Au3Ge (Pm-3m)
functional: vdW-DF3-opt2
lowest Γ-point phonon frequency excluding acoustic modes (imaginary reported as negative): 48.39 cm^-1

Zr4Te7Se (P3m1)
functional: rVV10
calculated energy band gap: 0.00 eV

HfCo2Cu (P4/mmm), on the lattice of HfRh2Cu
functional: HSE06
calculated energy band gap: 0.00 eV

tetragonal ordered Mg₀.₂₅Cd₀.₅Hg₀.₂₅S (I4̄2m, #121), biaxially strained by -0.5% in the (001) plane
functional: mBEEF
calculated minimum direct band gap: 1.873 eV

SrTiP2O8 (C2/m)
functional: PBEsol
V/N: 12.9 Å³/atom
experiment: SrTiP2O8 (C2/c): volume = 12.90 Å³/atom (293 K, diffraction)

cubic NaRa₂O₆Cl (Fm3̄m, #225)
functional: r²SCAN+D3(BJ)
remark: doubtful
hole eff. mass (directional harmonic avg.): 3.230 m0

Sc2SnN3 (Immm)
functional: BEEF-vdW
average DOS within approximately ±0.2 eV of the Fermi level: 0.220 states/eV per atom

Zr3MnO (Pm-3m)
functional: PBEsol
magnetization M: 0.52 Bohr magnetons per atom

SrCd2O3 (Cmmm)
functional: r2SCAN
E_f: -1.61 eV per atom

TaIr3 (P63/mmc)
functional: r2SCAN
E_f: -0.73 eV per atom

tetragonal V₂AgGa (P4/mmm, #123)
functional: MS-PBEl
E_f: -0.02 eV per atom

monoclinic TlCdFI₂ (P2₁/m, #11)
functional: r²SCAN+rVV10
remark: doubtful: it relaxed to a cell whose proportions differ from the given one's by over 8%
lowest Γ-point phonon frequency excluding acoustic modes (imaginary reported as negative): 32.26 cm^-1